First-principles data

Ti₃Rh₂Pd (P4/mmm) | PBEsol | min. optical phonon freq. at Γ (imag. as negative): 76.41 cm^-1
YPb₂SbO₆ (C2/m) | r²SCANh+SOC | mean atomic volume: 14.2 Å³ per atom [measured: YPb2SbO6 (C2/c): volume = 14.33 Å³/atom (300 K, diffraction)]
LaAuN (P4/nmm) | optPBE-vdW | formation enthalpy: -1.02 eV atom⁻¹
CsSrCO₃F (P-6m2), +1.5% biaxial strain in the (11-20) plane | SevenNet-0 (machine-learned potential) | mean atomic volume: 18.6 Å³ per atom
Ba₂Ga₄Te₅Se₃ (Pm) | PBEsol | isotropic aggregate VP: 2.887 km/s | transverse elastic wave velocity in the polycrystal: 1.626 km/s | θD^el: 170.0 K
HfNb2Mo3 (Cmmm) | HSE06 | average DOS within approximately ±0.2 eV of the Fermi level: 0.734 states/eV per atom
Te₂Se (P6₃mc), +2% uniaxial strain along [1-100] | rVV10 (remark: without LO-TO splitting) | highest Γ-point phonon frequency: 176 cm^-1
HgZnO2 (I-42d) | PBEsol (remark: without LO-TO splitting) | highest Γ-point phonon frequency: 516 cm^-1
IrAsO₄ (I4₁md) | PET-OMat-S (machine-learned potential) | min. optical phonon freq. at Γ (imag. as negative): -62.06 cm^-1
Ta₂MnVPt₄ (Cmmm) | PBEsol | E_mix (ref. TaMnPt₂ and TaVPt₂, both I4/mmm): 11.35 meV atom⁻¹ | Poisson's ratio from the Hill-averaged bulk and shear moduli: 0.281 | isotropic aggregate VP: 4.993 km/s | transverse elastic wave velocity in the polycrystal: 2.755 km/s | θD^el: 372.6 K
TiSnO₄ (I-4m2), +4.5% biaxial strain in the (001) plane | HSE06+BSE | electron–hole binding energy of the lowest direct excitonic state: 0.702 eV | spectral position of the lowest-energy bright exciton: 3.385 eV | n_BSE(589 nm): 2.329
Cu₂ZnIn₂Se₃S₂ (Cm) | PBEsol | compression modulus: 68 GPa